Calculated properties

crystal	symmetry	functional	remark	E_form [eV atom⁻¹]	observed
intermetallic RuCu	P-6m2	PET-MAD-S 1.6 (machine-learned potential)	-	0.29	-
Ta2TiB6	R-3m	DFT-PBEsol	-	-0.88	-
Pb2SnSe3 (lead tin selenide)	I4/mmm	DFT-PBE	doubtful: it includes the strain energy of another functional's geometry	-0.51	-
LaAl2Ge2 (lanthanum aluminum germanide)	P-3m1	DFT-PBE	-	-0.47	-
TaNbMoP3	P3m1	DFT-r2SCAN	-	-0.92	-
RuTiCN	P4/mmm	DFT-PBEsol	-	-0.28	-
InGaBP3	P3m1	DFT-PBE	-	-0.03	-
shandite-type Ni3Sn2S2	R-3m	DFT-r2SCAN	-	-0.40	-
intermetallic NbMo3	P4/mmm	PET-MAD-S 1.6 (machine-learned potential)	-	-0.06	-
intermetallic IrCu	P-6m2	RPBE	-	0.13	-
intermetallic Ni3Cu3Sn2	P-6m2	AM05	-	-0.14	-
A15 GaMo3	Pm-3n	DFT-PBE	-	-0.17	formation enthalpy = -66.4 kJ/mol (powder, high-temperature direct synthesis calorimetry)
HfZrTi2N4 (hafnium zirconium titanium nitride)	P4/mmm	MACE-MPA-0 (machine-learned potential)	-	-1.73	-
YMgGe	P63/mmc	r²SCAN+D3(BJ)-ATM+SOC	-	-0.62	-
titanium monoaluminide	Pnma	DFT-PBEsol	-	-0.39	TiAl (P4/mmm): formation enthalpy = -75 kJ/mol
YScIn2N4 (yttrium scandium indium nitride)	P4mm	DFT-r2SCAN	-	-1.00	-
intermetallic Ir3Ag	P4/mmm	PET-OMAD-S (machine-learned potential)	-	0.18	-
Mg3CdO4 (magnesium cadmium oxide)	Pm-3m	DFT-r2SCAN	doubtful: it includes the strain energy of another functional's geometry	-2.45	-
TiNbC (titanium niobium carbide)	P3m1	PET-MAD-S 1.6 (machine-learned potential)	-	-0.73	-
Y2ScInN4 (yttrium scandium indium nitride)	R-3m	PET-OMat-S (machine-learned potential)	-	-1.30	-
MoSi2C3	P3m1	DFT-PBE	doubtful: it includes the strain energy of another functional's geometry	0.10	-
WTaCSi	Pmm2	DFT-r2SCAN	-	-0.04	-
GaBaGeH	P3m1	PBEsol+SOC	doubtful: it includes the strain energy of another functional's geometry	-0.57	-
Hf2CSn MAX phase	P63/mmc	PW91	-	-0.80	-